Computed values

| formula | space group | system | method | remark | result | expt. |
|---|---|---|---|---|---|---|
| 3R-NbS2 | R3m | +3% shear strain between [11-20] and [0001] | HSE12s | - | average DOS within approximately ±0.2 eV of the Fermi level 0.791 states/eV per atom; mean carrier speed at the Fermi energy 2.564 10⁵ m/s | - |
| K4IBrCl2F4 | #38 | -1.5% biaxial strain in the (001) plane | GAM | - | average ε_∞ 2.586; long-wavelength index of refraction (isotropic average) 1.608 | - |
| ZnS | #186 | +0.5% uniaxial strain along [1-100] | HSE | - | average volume per atom 20.0 Å3/atom | unstrained ZnS (16-layer polytype, P63mc): volume 19.78 Å³/atom (diffraction) |
| Ca2Pd3Si | R-3m | +1% biaxial strain in the (11-20) plane | HSE | - | average volume per atom 18.6 Å3/atom | - |
| Ba2IrZnO6 | #225 | - | GGA-PBEsol | not the ground state | average volume per atom 13.0 Å3/atom | - |
| Pt2Pd | #139 | - | HSE | - | average volume per atom 15.0 Å3/atom | - |
| Sn2Ge2SSe3 | #6 | +1% biaxial strain in the (001) plane | r2SCAN+rVV10 | - | elastic strain energy 1.240 meV/atom; mean in-plane stress σ_∥ (positive = tensile) 0.793 GPa | - |
| Ga4PAs2Sb | #25 | - | MS1 | - | electron effective mass 0.04 m_0 | - |
| γ-InSe | R3m | - | r2SCAN+D3(BJ) | - | unit-cell edge length a 4.023 angstrom; c 25.31 angstrom; ρ_calc 5.444 g/cm3; average nearest-neighbor distance 2.643 angstrom | a = 4, c = 24.946 Å (γ-3R, single crystal), density 5.53 g/cm³ (rhombohedral) |
| Pb4SnTe5 | #12 | - | DFT-LDA | doubtful | harmonic mean of the directional hole effective masses 0.061 m_0 | - |
| Hg4SSe2Te | #115 | - | r²SCAN | - | ρ_calc 7.739 g/cm3; average nearest-neighbor distance 2.667 angstrom; unit-cell edge length a 4.414 angstrom; c 12.33 angstrom; average distance from the Hg site to its 4 nearest neighbors 2.694 angstrom | - |
| orthorhombic InVO4 | - | +2.25% shear strain between [010] and [001] | G0W0+BSE | - | electron–hole binding energy of the lowest direct excitonic state 1.107 eV; energy of the first bright exciton 4.455 eV; n at 589 nm including e–h interaction 2.020 | - |
| TaRh | P4/mmm | - | GGA-PBEsol | - | elastic Debye temperature θ_D 332.4 K | - |
| Be2Zn3SSe4 | #160 | - | SevenNet-0 (machine-learned potential) | - | average volume per atom 20.5 Å3/atom | - |
| PbSi7 | #146 | - | GFN1-xTB (tight binding) | - | average DOS within approximately ±0.2 eV of the Fermi level 0.300 states/eV per atom | - |
| Sr2ScNbO6 | #12 | +2.4% shear strain between [001] and [010] | HSE | - | theoretical minimum direct band gap 4.588 eV | - |
| TaV2 Laves phase | #227 | +1.6% biaxial strain in the (111) plane | SCAN+rVV10 | - | average DOS within approximately ±0.2 eV of the Fermi level 1.388 states/eV per atom; elastic strain energy 2.405 meV/atom; mean in-plane stress σ_∥ (positive = tensile) 2.792 GPa | - |
| Ga3AlAs2Sb2 | #160 | +1% uniaxial strain along [1-100] | DFT-LDA | - | elastic strain energy 0.578 meV/atom; uniaxial stress (tension positive) 0.787 GPa | - |
| Cr3Co4Zn | R-3m | - | GGA-PBEsol | - | K_0 238 GPa | - |
| InAl3P2Sb2 | #160 | +1% biaxial strain in the (0001) plane | PBEsol+D3(BJ)+SOC | - | average volume per atom 25.4 Å3/atom | - |
| cubic GaAs | - | +2.4% uniaxial strain along [111] | N12-SX | - | theoretical band gap 1.20 eV | unstrained GaAs (cubic, F-43m): band gap 1.42 eV (direct) |
| Be3Cd2Zn2Se7 | #160 | - | PET-OMAD-S (machine-learned potential) | - | second-order elastic constant C44 23.80 GPa; isotropic Poisson ratio (VRH) 0.309; longitudinal acoustic velocity (polycrystalline average) 4.360 km s⁻¹; transverse elastic wave velocity in the polycrystal 2.291 km s⁻¹; elastic Debye temperature θ_D 274.5 K | - |
| Sr3ZnN | #221 | - | HSE03 | - | average DOS within approximately ±0.2 eV of the Fermi level 0.628 states/eV per atom | - |
| LuSbO4 | P2/c | on the lattice of LuBiO4 | HSE | without LO-TO splitting | highest optical phonon frequency at Γ 721 1/cm | - |
| PtHg2Zn3 | #123 | - | HISS | - | average volume per atom 17.2 Å3/atom | - |
| Hf2ZrTeS4Se | #8 | - | r2SCAN+D3(BJ) | - | average nearest-neighbor distance around S (CN = 3) 2.547 angstrom; average nearest-neighbor distance around Te (CN = 3) 2.889 angstrom | - |
| HfPd2Al | #123 | - | DFT-LDA | doubtful: it includes the strain energy of another functional's geometry | formation energy from the elements -0.82 eV per atom | - |
| FeB | #187 | +1.5% biaxial strain in the (11-20) plane | HSE | - | theoretical band gap 0.00 eV | unstrained FeB (Pnma): band gap 0 eV (a metal, no gap) |
| Be2CdZn3Te6 | P3m1 | - | HSE | - | theoretical band gap 2.20 eV | - |
| Cu2VS4 | #111 | +2.4% biaxial strain in the (001) plane, other dimensions held | r2SCAN+D3(BJ) | without LO-TO splitting | highest optical phonon frequency at Γ 464 1/cm | - |
| Rb5AuO2Te | #123 | - | HSE | without LO-TO splitting | highest optical phonon frequency at Γ 587 1/cm | - |
| Cs2NaAuO | #123 | - | r²SCAN | doubtful | harmonic mean of the directional hole effective masses 1.308 m_0 | - |